DFT results

According to r2SCAN, V2MgO5 (No. 63) (at 6 GPa) has a lattice constant a of 3.644 Å, a lattice constant b of 9.779 Å, a lattice constant c of 10.78 Å, a density of 3.565 g/cm³, a mean distance to the nearest neighbour of 1.788 Å and a shortest distance from Mg to its first shell of neighbours of 1.983 Å. In experiments on V2MgO5 (Cmcm), a = 3.692 Å (X-ray diffraction, on the paper's own axes).